Computed values

r2SCAN meta-GGA gives Rh$_{2}$NiGe [Fm-3m] a net magnetic moment μ of 0.00 μB per atom. Experimentally, Rh2NiGe (Fm-3m) has a saturation moment per atom of 0.1425 μB (4.2 K, magnetization).
r2SCAN shifted to the HSE06 gap gives TiP$_{2}$O$_{7}$ [Pa-3] a refractive index n (λ → ∞) of 1.76, an ε$_{∞}$ of 3.11, a n(589 nm) of 1.81, a V$_{d}$ of 22, a photon energy at which the direct absorption coefficient reaches 1 μm⁻¹ of 4.71 eV and a computed absorption threshold measured from the band-gap energy of 0.15 eV.
r2SCAN+U predicts that Sr$_{3}$YFeO$_{6}$ [R-3c] has an effective mass of holes in the a–b plane of 41 m_e and a c-axis hole effective mass of 14 m_e.
r2SCAN meta-GGA gives MgInSn$_{4}$ [C2/m] a V$_{zz}$ at the Mg nucleus of -1.12 ×10²¹ V/m², an asymmetry parameter of the electric field gradient at Mg of 0.51, a magnitude of the Mg quadrupole coupling constant of 5.41 MHz, a max. NQR freq. (Mg) of 1.55 MHz, a V$_{zz}$ at the In nucleus of -9.71 ×10²¹ V/m² and an asymmetry parameter of the electric field gradient at In of 0.63.
r2SCAN meta-GGA predicts that ZrPdAuAl [P6$_{3}$mc] has an elastic stiffness constant C$_{11}$ of 244 GPa, an elastic stiffness constant C$_{12}$ of 125 GPa, an elastic stiffness constant C$_{13}$ of 96.1 GPa, an elastic stiffness constant C$_{33}$ of 282 GPa and an elastic stiffness constant C$_{44}$ of 56.2 GPa.
HSE06 hybrid DFT predicts that CaTcF6 [P312] has a computed band gap E$_{g}$ of 4.53 eV.
r2SCAN shifted to the HSE06 gap predicts that Na$_{2}$EuSiO$_{4}$ [I-42m] has a refractive index n (λ → ∞) of 1.67, an ε$_{∞}$ of 2.80, a n(589 nm) of 1.70, a birefringence Δn at long wavelengths of 0.038, a birefringence at 589 nm of 0.038 and a V$_{d}$ of 34.
r2SCAN meta-GGA predicts that AgPd$_{2}$Te$_{2}$ [C2/m] has a Fermi-level density of states of 0.70 per eV per atom.